DFT results

Calculations on AlPd2Pt (space group Fmmm) with DFT (r2SCAN) yield a density of states within about 0.4 eV of the Fermi level of 0.545 states/eV per atom.

With DFT (r2SCAN), we obtain for Fe substituting for Mn in MgMnSn4 (space group Fmmm) (1 in 4) a density of states within about 0.4 eV of the Fermi level of 0.460 states/eV per atom, a spin polarisation near the Fermi level of -1.85 %, a net spin moment of the cell of 0.843 μB and a largest spin moment on one atom of 3.666 μB.

Calculations on the (110) face of AlPtMnTi (space group F-43m) (6.3 Å film) with DFT (LDA) yield a largest spin moment on one atom of 3.828 μB.

With hybrid DFT (HSE06), we obtain for the As_{O} defect (next to 1 W) in wolframite-type magnesium tungstate (1 in 16) a computed widest gap near the Fermi level of 1.843 eV, a computed gap between filled and empty levels of 1.843 eV and a net spin moment of the cell of 1 μB. Measurements on undoped MgWO4 (P2/c) find a band gap of 4.95 eV (77 K, excitation threshold of thermally stimulated luminescence).